Task: estimate the HSEsol result for NbTeSeI2 [C2/m, monoclinic].
Answer: calculated minimum direct band gap 1.679 eV

Task: estimate the r²SCAN+rVV10 result for Zr2Ni2GaSb [I-42d, tetragonal].
Answer: calculated minimum direct band gap 0.718 eV

Task: estimate the HISS result for RaCoN3(010) surface [C2/m, monoclinic] (t_film = 4.5 Å).
Answer: calculated minimum direct band gap 1.208 eV

Q: What does HISS+SOC give for Na2TlPO4(100) surface [I-42m, tetragonal] (t_film = 14.1 Å)?
A: The calculated minimum direct band gap is 3.675 eV.

Q: What does HSE06+D3 give for an ultrathin sheet of HfSn2S3Se3 [R3, rhombohedral] (1L)?
A: The calculated minimum direct band gap is 1.762 eV.

Q: What does HSE06 give for monoclinic RuP4(010) surface (t_film = 11.6 Å)?
A: The calculated minimum direct band gap is 1.089 eV.
In experiments on bulk RuP4 (r, CdP4 type, P21/c), the band gap is 0.38 eV (powder, 300 to 500 K, thermal gap, twice the resistivity activation energy, resistivity vs temperature).

Q: What does HISS give for a sheet of InSb3S2Te4 [P1] (2 layers)?
A: The calculated minimum direct band gap is 1.166 eV and the mh* (harmonic average over directions) is 0.254 m0.

Q: What does LDA give for Al2TeSe4 [I4/m]?
A: The calculated minimum direct band gap is 1.825 eV.

Task: estimate the HISS result for CaV2O6(001) surface [C2/c, monoclinic] (t_film = 5.6 Å).
Answer: calculated minimum direct band gap 5.275 eV

Task: estimate the HSE06 result for Ca2MoN3(001) surface [P-1, triclinic] (t_film = 11.8 Å).
Answer: calculated minimum direct band gap 2.341 eV

Task: estimate the HSE06 result for a (001)-oriented film of Sr2Sn (~10 Å thick, outermost Sr replaced by Ca).
Answer: calculated minimum direct band gap 0.597 eV

Q: What does HSE12 give for SnPo(110) surface [F-43m, cubic] (t_film = 7.6 Å)?
A: The calculated minimum direct band gap is 1.234 eV.

Q: What does HISS give for Ba3AlN3 [P63/m, hexagonal]?
A: The calculated minimum direct band gap is 1.576 eV.

Task: estimate the sX-LDA result for MgCd2O3 [Cmc21, orthorhombic].
Answer: calculated minimum direct band gap 2.112 eV

Task: estimate the SCAN result for NaReO4 [I41/a].
Answer: calculated minimum direct band gap 3.847 eV

Task: estimate the mBEEF result for an ultrathin sheet of Hf4ZrS5Se5 [Cm, monoclinic] (2 layers thick).
Answer: calculated minimum direct band gap 1.145 eV

Q: What does r²SCAN+rVV10 give for BiSbSeTe2 [Cm, monoclinic]?
A: The calculated minimum direct band gap is 0.638 eV.

Task: estimate the PBEsol result for Ag2B2SSe3 [C2, monoclinic].
Answer: calculated minimum direct band gap 1.499 eV

Q: What does HSE06 give for RbHgTlCl6(11-20) surface [P312, trigonal] (t_film = 3.4 Å)?
A: The calculated minimum direct band gap is 4.145 eV.

Q: What does HSE06 give for In2GaAs3(100) surface [Cmc21, orthorhombic] (t_film = 8.2 Å)?
A: The calculated minimum direct band gap is 1.783 eV.

Task: estimate the HSE06 result for the (001) surface of Sc4GaN5 [Immm] (7.8 Å film).
Answer: calculated minimum direct band gap 1.333 eV

Q: What does GAM give for half-Heusler HfRhAs?
A: The calculated minimum direct band gap is 0.344 eV.

Task: estimate the HSE06+D3(BJ) result for SrThBr6 [Pmma, orthorhombic].
Answer: calculated minimum direct band gap 3.801 eV and mh* (harmonic average over directions) 1.243 m0

Q: What does r²SCAN+D4 give for orthorhombic AgInS2(100) surface (t_film = 7.0 Å)?
A: The calculated minimum direct band gap is 1.615 eV.
When bulk AgInS2 (Pna21) is measured, the band gap is 1.98 eV (300 K, polarized electroreflectance).

Task: estimate the HSE06 result for Ga2Al3P3Sb2 [Imm2, orthorhombic].
Answer: calculated minimum direct band gap 1.486 eV

Q: What does LDA give for BaPdO3 [P63mc, hexagonal]?
A: The calculated minimum direct band gap is 1.681 eV.

Q: What does HSE06 give for Ag2HgSiS3Te(010) surface [Cm, monoclinic] (t_film = 7.9 Å)?
A: The calculated minimum direct band gap is 2.354 eV.

Q: What does r2SCAN give for Sr2HfTe4(010) surface [Pbam, orthorhombic] (t_film = 13.1 Å)?
A: The calculated minimum direct band gap is 1.079 eV.

Q: What does HSEsol+SOC give for AgBi2S3F [P21/m, monoclinic]?
A: The calculated minimum direct band gap is 1.367 eV.

Q: What does mBEEF give for In3Al2P4Sb [R3m, rhombohedral]?
A: The calculated minimum direct band gap is 0.918 eV.

Task: estimate the rVV10 result for ZrBrCl [P21/m, monoclinic].
Answer: calculated minimum direct band gap 0.320 eV

Q: What does HSE06 give for In2B2As3Sb(010) surface [Cm, monoclinic] (t_film = 7.4 Å)?
A: The calculated minimum direct band gap is 1.264 eV.